Computed values

La3ScO6 (space group R3, No. 146), +1.6% biaxial strain in the (0001) plane; B3LYP; calculated band gap: 5.45 eV
hafnia (space group Pa-3, No. 205), at 3 GPa; PBEsol; calculated band gap: 3.86 eV [experiment: HfO2 (P21/c) at ambient pressure: band gap 5.9 eV]
α-quartz-type aluminium phosphate, on the lattice of GaPO4; r2SCAN; calculated band gap: 6.48 eV [experiment: unstrained AlPO4 (phase not stated): optical gap 8.1 eV]
MoCo2B4 (space group Immm, No. 71), +1.5% biaxial strain in the (010) plane; AM05; calculated band gap: 0.00 eV
Mo2SSe2Te (space group P3m1), +1.6% biaxial strain in the (0001) plane; GW (G0W0@PBE); calculated band gap: 0.60 eV
marcasite iron ditelluride (space group Pnnm, No. 58); PBE (remark: doubtful: the gap is so narrow that the bands may be crossed or inverted); calculated band gap: 0.07 eV [experiment: band gap 0.35 eV (electrical transport)]
w-boron arsenide, -2.4% biaxial strain in the (0001) plane; HSE06@PBE; calculated band gap: 1.62 eV [experiment: unstrained BAs (zincblende, F-43m): band gap 1.82 eV]
SrNb3S6 (space group R3m, No. 160); r2SCAN; calculated band gap: 0.00 eV
MgZnO2 (space group P-4m2), at 12 GPa; GW (G0W0@PBE); calculated band gap: 4.09 eV [experiment: Mg0.5Zn0.5O (alloy): band gap 4.5 eV (film, metastable solid solution)]
GaAl2BN4 (space group P3m1, No. 156); PBE0@PBE; calculated band gap: 5.31 eV
CuAl7 (space group C2/m, No. 12), -1.2% biaxial strain in the (001) plane; r2SCAN; calculated band gap: 0.00 eV
PbSiC2 (space group P3m1), -1% biaxial strain in the (0001) plane; GW (G0W0@PBEsol); calculated band gap: 1.11 eV
ordered Ba0.5Ca0.5ZrO3 (space group P4/mmm, No. 123); HSE06@PBE; calculated band gap: 5.09 eV
Y2MnNiPb2 (space group P-4m2); RPBE; calculated band gap: 0.00 eV
Cd2SO (space group P4/mmm, No. 123); PBEsol; calculated band gap: 0.00 eV
ordered Ca0.5Sr0.5TiO3 (space group Pmm2, No. 25), -1.5% biaxial strain in the (001) plane; PBEsol; calculated band gap: 2.06 eV